Computed values

| Compound | Space group | Case | Theory | Atomic volume [A^3/atom] | experiment |
|---|---|---|---|---|---|
| CaMg<sub>7</sub>Hg<sub>8</sub>O<sub>16</sub> | C2/m, #12 | - | B3LYP | 14.3 | - |
| Hg2NpO4 | P21/c | - | r2SCAN+rVV10 | 17.0 | - |
| La(CN2)F | Cmcm | - | r2SCAN+rVV10 | 13.1 | - |
| Bi<sub>8</sub>CuAl<sub>7</sub>(BO<sub>3</sub>)<sub>16</sub> | P1, #1 | - | r2SCAN | 13.3 | - |
| BiSiTe3 | R-3 | - | r2SCAN+rVV10 | 33.6 | - |
| LaMg<sub>5</sub>Pd<sub>2</sub> | Immm, #71 | - | r2SCAN | 22.1 | - |
| Hf<sub>2</sub>Si | P6<sub>3</sub>/mmc, #194 | - | r2SCAN | 18.2 | - |
| Ba<sub>2</sub>Pd<sub>3</sub>In<sub>5</sub> | Ibam, #72 | - | r2SCAN | 26.0 | - |
| LaTiSbO<sub>6</sub> | P312, #149 | - | r2SCANh | 13.5 | - |
| Y<sub>5</sub>Se<sub>3</sub> | Pnma, #62 | - | r2SCAN | 24.3 | - |
| Na<sub>2</sub>Pb<sub>3</sub>Br<sub>8</sub> | C2/m, #12 | - | r2SCAN+rVV10 | 33.6 | - |
| Ca5Ga2As6 | Pbam | - | r2SCAN+rVV10 | 23.6 | volume 23.90 Å³/atom (diffraction) |
| Ba<sub>2</sub>Sr<sub>2</sub>Bi<sub>2</sub>S | I4/mmm, #139 | - | r2SCAN+rVV10 | 39.8 | - |
| VO<sub>2</sub>(M) | - | - | r2SCAN | 9.7 | volume 9.84 Å³/atom (diffraction) |
| ZrMoSb<sub>4</sub> | Cm, #8 | - | r2SCAN | 23.4 | - |
| Zr<sub>2</sub>TcIn | Fm-3m, #225 | - | r2SCAN+rVV10 | 19.6 | - |
| Ta<sub>2</sub>O<sub>5</sub> | Pmmn, #59 | - | HSE06 | 13.8 | Ta2O5 (Pmmm): volume 12.73 Å³/atom (diffraction) |
| BaY<sub>2</sub>Se<sub>4</sub> | Pnma, #62 | - | r2SCAN | 29.1 | - |
| U3Pt3Sb4 | I-43d | - | r2SCAN | 23.4 | - |
| Mg<sub>3</sub>Pd | P6<sub>3</sub>cm, #185 | - | r2SCAN | 19.1 | volume 19.39 Å³/atom (293 K, diffraction) |
| Sc<sub>17</sub>HfB<sub>36</sub> | R-3m, #166 | - | r2SCAN | 10.0 | - |
| LiGdZn<sub>2</sub>Ge<sub>2</sub> | P6<sub>3</sub>/mmc, #194 | - | r2SCAN | 17.8 | - |
| Bi2Cu5B4O14 | P-1 | - | r2SCAN | 11.9 | - |
| KPdSn<sub>2</sub> | Cmcm, #63 | - | r2SCAN | 27.4 | - |
| Li<sub>17</sub>RhTa<sub>18</sub>O<sub>36</sub> | P-3m1, #164 | - | r2SCAN | 9.7 | - |
| AgCdInS3 | Cc | no spin | r2SCAN | 24.9 | - |
| SrCaCrNbO<sub>6</sub> | Pc, #7 | - | PBEsol | 11.6 | - |
| HfV<sub>2</sub>O<sub>6</sub> | Pbcn, #60 | - | HSE06 | 10.2 | - |
| BaTe<sub>2</sub>O<sub>6</sub> | Cmcm, #63 | - | r2SCAN+rVV10 | 14.4 | - |
| Ir3Si | I4/mcm | - | r2SCAN | 13.7 | - |
| Fe3AlSi2 | P-3m1 | - | r2SCAN | 10.5 | - |
| Ho<sub>2</sub>AuIn<sub>3</sub> | P3m1, #156 | - | r2SCAN | 24.2 | - |